DFT results

Formula	Space group	Case	lab value	Theory	Remark	Result
monoclinic Sn7Si5	C2	-	-	PET-MAD-S 1.6 (machine-learned potential)	-	G_Hill 29.57 GPa; polycrystalline Young's modulus (Hill) 75.05 GPa; polycrystalline Poisson's ratio ν (Hill average) 0.269; HV (empirical estimate) 4.465 GPa; longitudinal sound speed in the polycrystalline material 4.445 km s⁻¹; transverse wave speed cT in a polycrystalline solid 2.498 km s⁻¹
trigonal Cd2SbCl	P3m1	-	-	PBE	without LO-TO splitting	maximum zone-center phonon frequency (no LO-TO splitting) 164 1/cm
trigonal PdPtSbPb	P3m1	-	-	revTPSS	-	DOS near EF (about ±0.2 eV) 0.477 states/eV per atom; Fermi velocity averaged over the Fermi surface 7.412 10⁵ m/s
hawleyite (cadmium sulphide)	-	under uniaxial strain of +2% in the [001] direction	unstrained CdS (cubic, F-43m): band gap 2.41 eV	HSE06@PBE	-	calculated direct band gap 1.987 eV
orthorhombic Pd2GeIn	C222	-	-	r2SCAN	-	cell length a 3.036 angstrom; b lattice parameter 8.589 angstrom; cell length c 5.348 angstrom; mass per unit volume 9.532 g/cc; average nearest-neighbour interatomic distance 2.617 angstrom; shortest Pd–neighbor distance in the first coordination shell 2.591 angstrom
ferberite (iron tungstate)	P2/c	under uniaxial strain of +2% in the [001] direction	-	PBEsol	-	longest W–neighbour distance in the first coordination sphere 2.097 angstrom; mean transverse normal strain -0.669 %
trigonal CSi3	P3m1	+1% (0001) biaxial strain	-	SevenNet-0 (machine-learned potential)	-	atomic volume 14.5 Å³ per atom
rhombohedral LuGa2AlSe6	R3	-	-	LDA	-	calculated energy gap 0.36 eV
cubic Cr2CoGa	Fm-3m	pressure: 1.5 GPa	-	SevenNet-l3i5 (machine-learned potential)	-	atomic volume 12.3 Å³ per atom
ruthenium	-	-	volume 13.57 Å³/atom (diffraction)	BLYP	-	atomic volume 14.5 Å³ per atom
Cr3TiN	R-3m	-	-	MACE-MPA-0 (machine-learned potential)	doubtful	heat of formation -0.25 eV/atom
trigonal Hf2TaS5Se	P3m1	under uniaxial strain of +1% in the [1-100] direction	-	PBE+D3(BJ)	-	cell length a 3.551 angstrom; cell length c 17.43 angstrom; mass per unit volume 6.822 g/cc; average nearest-neighbour interatomic distance 2.527 angstrom; shortest Ta–neighbor distance in the first coordination shell 2.493 angstrom; longest Ta–neighbour distance in the first coordination sphere 2.626 angstrom
rhombohedral CoNi2Cu2	R3m	+1.5% (0001) biaxial strain	-	r2SCAN	-	DOS near EF (about ±0.2 eV) 0.820 states/eV per atom; spin polarisation near the Fermi level -60.71 %; maximum local spin moment 2.004 μ_B; strain energy Es 6.224 meV atom⁻¹; average of the two in-plane principal stresses (tension taken as positive) 5.840 GPa
monoclinic Ta5WC6	C2/m	-	-	r2SCAN	-	atomic volume 11.0 Å³ per atom
trigonal FeCoNi	P3m1	under uniaxial strain of +3% in the [0001] direction	-	SevenNet-l3i5 (machine-learned potential)	-	strain energy Es 10.93 meV atom⁻¹; uniaxial stress (tension positive) 10.92 GPa
monoclinic PtNi3Ge2Si2	Pm	+1.5% (001) biaxial strain	-	PBEsol	-	atomic volume 13.4 Å³ per atom